Computed values

| formula | symmetry | system | experiment | functional | remark | calculated band gap Eg [eV] |
|---|---|---|---|---|---|---|
| Ba2 H2 Se1 | I4/mmm | (100) biaxial strain, ε = -0.5% | - | HISS | - | 3.27 |
| Ag1 F5 Ga1 Rb1 | Pmmm | using the RbKGaF5 cell parameters | - | LDA | - | 2.67 |
| Sc2NbSiO7 | Cm | - | - | HSE | doubtful: a missing or small moment may come from starting with too little spin, or none | 0.00 |
| Bi1 Mo1 N3 | Pmc2_1 | using the YMoN3 cell parameters | - | r²SCAN | - | 0.81 |
| Ga3As2Sb | P31m | - | - | r2SCAN0 | - | 1.34 |
| Ba1 Cu2 Ge1 S4 | P3_121 | 3 GPa | Ba1 Cu2 Ge1 S4 (P3121) at ambient pressure: band gap = 2.49 eV (UV-vis diffuse reflectance) | Hartree-Fock | - | 9.21 |
| Al2 S2 Se1 | Cc | using the Ga2S2Se cell parameters | - | HSE | - | 3.90 |
| Li1 Lu1 S1 Te1 | R-3m | - | - | PBE0-1/3 | - | 3.94 |